Relaxed structures from a DFT study of interstitial Ru in Si (Fd-3m); neutral

They can include metastable forms, forms that only their symmetry keeps from distorting, and reference structures, such as a clean host or a free molecule. Many lattices were held, and may come from another functional.

A supercell with the defect (1 Ru and 64 Si atoms, net moment 2 μB), relaxed in r2SCAN:
65
Lattice="0 0 10.8796 0 -10.8796 0 10.8796 0 0" pbc="T T T"
Si 0.73 -10.25 0.73
Si 6.128 -10.202 0.682
Si 3.391 -7.477 0.682
Si 8.79 -7.43 0.73
Si 0.682 -4.768 0.682
Si 6.113 -4.753 0.675
Si 3.407 -2.047 0.675
Si 8.837 -2.031 0.682
Si 4.76 -8.84 2.035
Si 10.2 -8.84 2.041
Si 2.044 -6.116 2.044
Si 4.76 -3.4 2.041
Si 10.2 -3.4 2.035
Si 7.476 -0.684 2.044
Si 7.451 -6.091 2.069
Si 2.069 -0.709 2.069
Si 3.407 -10.195 3.407
Si 8.837 -10.202 3.391
Si 0.682 -7.477 3.391
Si 6.113 -7.485 3.407
Si 3.401 -4.758 3.401
Si 8.845 -4.753 3.407
Si 0.675 -2.047 3.407
Si 6.118 -2.041 3.401
Si 2.035 -8.84 4.76
Si 7.485 -8.84 4.76
Si 4.76 -6.119 4.76
Si 10.2 -6.125 4.76
Si 2.041 -3.4 4.76
Si 7.479 -3.4 4.76
Si 4.76 -0.681 4.76
Si 10.2 -0.675 4.76
Si 0.682 -10.202 6.129
Si 6.113 -10.195 6.113
Si 3.407 -7.484 6.113
Si 8.838 -7.477 6.129
Si 0.675 -4.753 6.113
Si 6.118 -4.758 6.118
Si 3.401 -2.041 6.118
Si 8.845 -2.047 6.113
Si 4.76 -8.84 7.484
Si 10.2 -8.84 7.479
Si 2.069 -6.09 7.451
Si 7.476 -6.116 7.476
Si 4.76 -3.4 7.479
Si 10.2 -3.4 7.484
Si 2.044 -0.684 7.476
Si 7.451 -0.709 7.451
Si 3.391 -10.202 8.837
Si 8.79 -10.25 8.79
Si 6.128 -7.477 8.837
Si 0.73 -7.429 8.79
Si 3.407 -4.753 8.845
Si 8.837 -4.768 8.837
Si 0.682 -2.031 8.837
Si 6.113 -2.047 8.845
Si 2.041 -8.84 10.2
Si 7.479 -8.839 10.2
Ru 10.2 -8.839 10.199
Si 4.76 -6.125 10.2
Si 10.2 -6.118 10.2
Si 2.035 -3.4 10.2
Si 7.484 -3.4 10.2
Si 4.76 -0.675 10.2
Si 10.2 -0.681 10.2

A supercell with the defect (1 Ru and 216 Si atoms, net moment 2 μB), relaxed in r2SCAN:
217
Lattice="0 0 16.3194 0 -16.3194 0 16.3194 0 0" pbc="T T T"
Si 0.732 -15.691 0.729
Si 6.118 -15.639 0.679
Si 11.57 -15.642 0.682
Si 3.39 -12.917 0.683
Si 8.842 -12.921 0.679
Si 14.229 -12.869 0.731
Si 0.683 -10.21 0.682
Si 6.12 -10.201 0.68
Si 11.548 -10.188 0.676
Si 3.399 -7.481 0.679
Si 8.837 -7.477 0.679
Si 14.281 -7.482 0.679
Si 0.68 -4.759 0.679
Si 6.123 -4.763 0.679
Si 11.561 -4.76 0.68
Si 3.411 -2.051 0.676
Si 8.841 -2.039 0.679
Si 14.277 -2.03 0.683
Si 4.757 -14.278 2.038
Si 10.202 -14.281 2.037
Si 15.64 -14.28 2.04
Si 2.045 -11.554 2.045
Si 7.48 -11.56 2.039
Si 4.76 -8.839 2.04
Si 10.193 -8.833 2.042
Si 15.641 -8.842 2.037
Si 2.039 -6.119 2.039
Si 7.48 -6.12 2.041
Si 12.92 -6.121 2.039
Si 4.766 -3.406 2.042
Si 10.199 -3.4 2.04
Si 15.638 -3.397 2.038
Si 7.479 -0.679 2.039
Si 12.914 -0.685 2.045
Si 12.886 -11.526 2.073
Si 2.072 -0.712 2.071
Si 3.411 -15.637 3.41
Si 8.84 -15.64 3.398
Si 14.277 -15.642 3.389
Si 0.683 -12.917 3.389
Si 6.12 -12.92 3.398
Si 11.548 -12.924 3.411
Si 3.403 -10.197 3.403
Si 8.838 -10.199 3.4
Si 14.284 -10.188 3.411
Si 0.68 -7.48 3.398
Si 6.12 -7.48 3.399
Si 11.559 -7.478 3.4
Si 3.401 -4.762 3.4
Si 8.84 -4.76 3.399
Si 14.28 -4.76 3.398
Si 0.677 -2.051 3.41
Si 6.122 -2.041 3.4
Si 11.556 -2.043 3.403
Si 2.037 -14.278 4.758
Si 7.479 -14.279 4.759
Si 12.922 -14.281 4.758
Si 4.76 -11.56 4.761
Si 10.193 -11.557 4.766
Si 15.641 -11.562 4.758
Si 2.039 -8.839 4.761
Si 7.479 -8.839 4.76
Si 12.917 -8.833 4.766
Si 4.76 -6.12 4.76
Si 10.199 -6.119 4.76
Si 15.639 -6.119 4.759
Si 2.042 -3.405 4.766
Si 7.48 -3.4 4.76
Si 12.92 -3.4 4.761
Si 4.765 -0.682 4.766
Si 10.199 -0.679 4.761
Si 15.638 -0.677 4.758
Si 0.68 -15.639 6.118
Si 6.123 -15.64 6.122
Si 11.561 -15.64 6.119
Si 3.399 -12.92 6.119
Si 8.837 -12.92 6.122
Si 14.281 -12.921 6.118
Si 0.68 -10.202 6.119
Si 6.12 -10.2 6.12
Si 11.559 -10.199 6.121
Si 3.4 -7.48 6.12
Si 8.84 -7.48 6.119
Si 14.28 -7.477 6.122
Si 0.68 -4.763 6.122
Si 6.12 -4.76 6.119
Si 11.56 -4.76 6.12
Si 3.401 -2.041 6.121
Si 8.84 -2.04 6.12
Si 14.28 -2.039 6.119
Si 4.759 -14.28 7.48
Si 10.2 -14.279 7.48
Si 15.639 -14.279 7.48
Si 2.039 -11.56 7.481
Si 7.48 -11.559 7.48
Si 12.92 -11.56 7.479
Si 4.76 -8.839 7.479
Si 10.199 -8.839 7.481
Si 15.639 -8.84 7.48
Si 2.04 -6.12 7.48
Si 7.48 -6.12 7.48
Si 12.919 -6.12 7.48
Si 4.76 -3.4 7.481
Si 10.199 -3.4 7.479
Si 15.64 -3.399 7.48
Si 2.039 -0.679 7.479
Si 7.48 -0.68 7.48
Si 12.92 -0.679 7.481
Si 3.399 -15.64 8.84
Si 8.838 -15.64 8.837
Si 14.281 -15.639 8.841
Si 0.68 -12.921 8.841
Si 6.123 -12.921 8.837
Si 11.561 -12.92 8.84
Si 3.401 -10.199 8.838
Si 8.84 -10.2 8.839
Si 14.28 -10.201 8.84
Si 0.68 -7.478 8.837
Si 6.12 -7.48 8.839
Si 11.56 -7.48 8.839
Si 3.4 -4.76 8.839
Si 8.84 -4.76 8.839
Si 14.281 -4.763 8.837
Si 0.68 -2.039 8.84
Si 6.12 -2.04 8.839
Si 11.559 -2.041 8.838
Si 2.037 -14.281 10.202
Si 7.48 -14.28 10.201
Si 12.922 -14.278 10.203
Si 4.766 -11.557 10.194
Si 10.199 -11.56 10.199
Si 15.638 -11.562 10.202
Si 2.042 -8.833 10.194
Si 7.48 -8.839 10.2
Si 12.92 -8.839 10.199
Si 4.76 -6.119 10.199
Si 10.199 -6.12 10.2
Si 15.64 -6.12 10.201
Si 2.039 -3.4 10.199
Si 7.479 -3.4 10.199
Si 12.917 -3.406 10.194
Si 4.76 -0.679 10.199
Si 10.193 -0.682 10.194
Si 15.641 -0.677 10.202
Si 11.549 -15.637 11.548
Si 3.411 -12.923 11.548
Si 0.677 -10.189 11.548
Si 14.283 -2.051 11.548
Si 0.682 -15.642 11.57
Si 6.12 -15.64 11.561
Si 8.841 -12.92 11.561
Si 14.276 -12.916 11.57
Si 6.122 -10.199 11.559
Si 11.556 -10.197 11.556
Si 3.401 -7.478 11.559
Si 8.84 -7.48 11.559
Si 14.28 -7.481 11.56
Si 0.68 -4.76 11.561
Si 6.12 -4.76 11.559
Si 11.559 -4.762 11.559
Si 3.403 -2.043 11.556
Si 8.838 -2.041 11.559
Si 4.757 -14.281 12.922
Si 10.202 -14.278 12.922
Si 15.638 -14.278 12.919
Si 7.479 -11.56 12.92
Si 12.914 -11.554 12.915
Si 2.072 -11.528 12.887
Si 4.765 -8.833 12.918
Si 10.199 -8.839 12.92
Si 15.638 -8.842 12.922
Si 2.039 -6.12 12.92
Si 7.479 -6.12 12.919
Si 12.92 -6.119 12.92
Si 4.76 -3.4 12.92
Si 10.193 -3.405 12.918
Si 15.641 -3.397 12.922
Si 2.044 -0.684 12.915
Si 7.48 -0.679 12.92
Si 12.888 -0.712 12.887
Si 14.23 -15.691 14.227
Si 0.732 -12.87 14.227
Si 3.39 -15.642 14.277
Si 8.841 -15.639 14.28
Si 6.118 -12.921 14.28
Si 11.57 -12.917 14.276
Si 3.411 -10.189 14.282
Si 8.84 -10.202 14.279
Si 14.277 -10.21 14.276
Si 0.68 -7.482 14.28
Si 6.123 -7.478 14.279
Si 11.561 -7.48 14.279
Si 3.399 -4.76 14.279
Si 8.838 -4.763 14.279
Si 14.281 -4.759 14.28
Si 11.549 -2.051 14.282
Si 0.682 -2.03 14.277
Si 6.12 -2.039 14.279
Si 2.04 -14.278 15.641
Si 7.479 -14.279 15.64
Si 12.92 -14.28 15.639
Ru 15.634 -14.275 15.644
Si 4.757 -11.562 15.641
Si 10.202 -11.562 15.638
Si 15.64 -11.559 15.639
Si 2.037 -8.842 15.641
Si 7.479 -8.84 15.639
Si 12.922 -8.842 15.638
Si 4.759 -6.12 15.639
Si 10.2 -6.119 15.639
Si 15.639 -6.12 15.64
Si 2.037 -3.397 15.638
Si 7.48 -3.399 15.639
Si 12.922 -3.397 15.641
Si 4.757 -0.677 15.638
Si 10.202 -0.677 15.641
Si 15.638 -0.68 15.641

A supercell with the defect (1 Ru and 64 Si atoms, net moment 2 μB), relaxed in HSE06 with r2SCAN's correction to the forces for the k-mesh:
65
Lattice="0 0 10.8634 0 -10.8634 0 10.8634 0 0" pbc="T T T"
Si 0.729 -10.235 0.726
Si 6.12 -10.188 0.68
Si 3.389 -7.468 0.68
Si 8.776 -7.418 0.729
Si 0.683 -4.762 0.68
Si 6.105 -4.747 0.672
Si 3.403 -2.044 0.672
Si 8.825 -2.032 0.68
Si 4.753 -8.826 2.033
Si 10.183 -8.825 2.041
Si 2.04 -6.107 2.041
Si 4.752 -3.394 2.038
Si 10.184 -3.394 2.033
Si 7.465 -0.682 2.04
Si 7.436 -6.078 2.069
Si 2.066 -0.707 2.068
Si 3.403 -10.18 3.401
Si 8.826 -10.188 3.386
Si 0.683 -7.468 3.386
Si 6.105 -7.475 3.401
Si 3.397 -4.753 3.394
Si 8.833 -4.747 3.401
Si 0.674 -2.045 3.401
Si 6.111 -2.039 3.394
Si 2.031 -8.826 4.754
Si 7.473 -8.826 4.753
Si 4.752 -6.109 4.754
Si 10.184 -6.115 4.753
Si 2.037 -3.394 4.753
Si 7.467 -3.394 4.754
Si 4.752 -0.679 4.753
Si 10.184 -0.673 4.754
Si 0.683 -10.189 6.117
Si 6.105 -10.18 6.102
Si 3.403 -7.475 6.103
Si 8.826 -7.468 6.116
Si 6.111 -4.753 6.108
Si 0.674 -4.747 6.102
Si 3.397 -2.039 6.108
Si 8.833 -2.044 6.103
Si 2.066 -6.079 7.44
Si 7.437 -0.708 7.44
Si 4.752 -8.826 7.474
Si 10.184 -8.826 7.464
Si 7.465 -6.107 7.466
Si 4.752 -3.394 7.469
Si 10.184 -3.394 7.474
Si 2.04 -0.682 7.466
Si 3.389 -10.189 8.822
Si 8.779 -10.235 8.776
Si 6.12 -7.468 8.823
Si 0.729 -7.421 8.776
Si 8.826 -4.762 8.823
Si 3.403 -4.747 8.831
Si 0.683 -2.031 8.822
Si 6.105 -2.045 8.831
Si 2.041 -8.826 10.185
Si 7.464 -8.825 10.186
Ru 10.184 -8.825 10.185
Si 4.753 -6.115 10.185
Si 10.183 -6.106 10.186
Si 2.031 -3.394 10.185
Si 7.472 -3.395 10.185
Si 4.752 -0.673 10.185
Si 10.184 -0.684 10.185

A supercell with the defect (1 Ru and 64 Si atoms, net moment 2 μB), relaxed in PBEsol with r2SCAN's correction to the forces for the k-mesh:
65
Lattice="0 0 10.8716 0 -10.8716 0 10.8716 0 0" pbc="T T T"
Si 0.738 -10.251 0.734
Si 6.132 -10.193 0.679
Si 3.382 -7.475 0.679
Si 8.778 -7.419 0.734
Si 0.681 -4.773 0.679
Si 6.107 -4.748 0.671
Si 3.407 -2.048 0.671
Si 8.834 -2.023 0.679
Si 4.755 -8.833 2.03
Si 10.193 -8.834 2.023
Si 2.042 -6.109 2.045
Si 4.755 -3.396 2.042
Si 10.192 -3.396 2.03
Si 7.468 -0.683 2.045
Si 7.44 -6.081 2.073
Si 2.073 -0.714 2.072
Si 3.406 -10.187 3.404
Si 8.834 -10.194 3.381
Si 0.681 -7.475 3.381
Si 6.107 -7.482 3.405
Si 3.399 -4.755 3.399
Si 8.841 -4.748 3.405
Si 0.674 -2.047 3.404
Si 6.114 -2.04 3.399
Si 2.029 -8.833 4.757
Si 7.483 -8.833 4.758
Si 4.755 -6.112 4.757
Si 10.192 -6.124 4.758
Si 2.039 -3.396 4.758
Si 7.471 -3.396 4.757
Si 4.755 -0.68 4.758
Si 10.192 -0.67 4.757
Si 0.679 -10.192 6.13
Si 6.109 -10.187 6.107
Si 3.407 -7.483 6.105
Si 8.834 -7.475 6.131
Si 6.114 -4.755 6.113
Si 0.674 -4.75 6.107
Si 3.399 -2.04 6.113
Si 8.842 -2.048 6.105
Si 2.073 -6.082 7.439
Si 7.44 -0.714 7.44
Si 4.756 -8.833 7.483
Si 10.191 -8.832 7.493
Si 7.468 -6.109 7.47
Si 4.755 -3.396 7.474
Si 10.192 -3.397 7.483
Si 2.042 -0.683 7.471
Si 8.778 -10.251 8.775
Si 3.383 -10.192 8.833
Si 6.132 -7.475 8.832
Si 0.738 -7.419 8.775
Si 8.834 -4.772 8.832
Si 3.406 -4.75 8.838
Si 0.679 -2.024 8.833
Si 6.109 -2.047 8.838
Si 2.02 -8.833 10.193
Si 7.49 -8.834 10.191
Ru 10.192 -8.833 10.192
Si 4.755 -6.124 10.192
Si 10.193 -6.13 10.191
Si 2.029 -3.397 10.193
Si 7.483 -3.396 10.192
Si 4.756 -0.67 10.193
Si 10.192 -0.662 10.193
